Calculated properties

Ba2SrSi6N2O12 in P3 (at 6 GPa) was studied in HSE06@PBE, where its calculated smallest direct gap equals 6.876 eV.
ScTlK₂Br₆ in Fm3̄m, cubic (at 8 GPa) was studied in HSE06 hybrid DFT, where its calculated smallest direct gap equals 2.634 eV.
half-Heusler ZnNiSb was studied in PW91, where its volume equals 17.8 Å³/atom.
Within PW91, AlBN₂ in P3m1, trigonal (+4.5% biaxial strain in (0001), no Poisson relaxation) is found to have a calculated smallest direct gap of 4.103 eV.
VNb₂Ti₃N₆ in Amm2, orthorhombic ((001) biaxial strain, ε = +3%) was studied in r2SCAN meta-GGA, where its volume equals 10.2 Å³/atom.
Within DFT-LDA, SbFeO₃ in R3m, rhombohedral (+4.5% [11̄00] uniaxial strain) is found to have a net magnetic moment of 0.50 μB/atom.
Within non-SCC DFTB (tight binding), high quartz (SiO₂) ((112̄0) biaxial strain, ε = -1.5%) is found to have a volume of 12.8 Å³/atom. Experimentally, unstrained SiO2 (P6222) has a volume of 13.23 Å³/atom (diffraction).
InAgOTe in P3m1, trigonal was studied in DFT (PBE), where its density equals 6.505 g/cm³, its mean distance to the nearest neighbour equals 2.402 Å, its lattice constant a equals 3.764 Å, its lattice constant c equals 7.619 Å and its mean distance from the Te site to its 4 nearest neighbours equals 2.862 Å.
CaBaGe₂O₆ in P4/mmm, tetragonal was studied in DFT (PBE), where its density of states within about 0.2 eV of the Fermi level equals 0.019 states/eV per atom.
AlGaSe₃ in R32, rhombohedral was studied in WC, where its volume equals 20.9 Å³/atom.
Ni₂BaGeAs in C2/m, monoclinic (+2% [010] uniaxial strain) was studied in DFT (PBEsol), where its longest distance from Ba to its first shell of neighbours equals 3.749 Å and its mean transverse strain equals -0.606 %.
MoSiC₂ in P3m1, trigonal was studied in PET-OMat-S (machine-learned potential), where its volume equals 11.6 Å³/atom.
MgZnO2 in P3m1 was studied in DFT-LDA, where its static dielectric constant equals 7.2.
Within HSE06@PBE, ZrHfSi₂O₈ in I4̄m2, tetragonal is found to have a calculated band gap of 6.98 eV.
Within DFT (PBEsol), AgNaSe in Pmmm, orthorhombic (at 15 GPa) is found to have a density of 5.529 g/cm³, a mean distance to the nearest neighbour of 2.490 Å and a mean distance from the Na site to its 2 nearest neighbours of 2.474 Å.
CO₂ in P3₁21, trigonal was studied in DFT (PBEsol) (remark: doubtful: it includes the strain energy of another functional's geometry), where its energy relative to the P41212 structure equals 83.26 meV/atom.